We ran DFT (PBE) on MgHg2Zn2S5 (Imm2, #44) and found that its average electron effective mass is 0.13 m_e.
We ran PBEsol+D3(BJ) on Cu2O (Pn-3m, #224) and found that its V/N is 12.3 A^3/atom. Experimentally, Cu2O (Pn-3m) has a volume of 12.97 Å³/atom (diffraction).
We ran GW (G₀W₀@PBE) on ordered Sn0.5Si0.5O2 (Cmmm, #65) and found that its computed band-gap energy is 4.14 eV.
We ran GLLB-SC on ordered GeTe0.5Se0.5 (Pmc21, #26) and found that its hole conductivity effective mass (directional harmonic mean) is 0.310 m_e.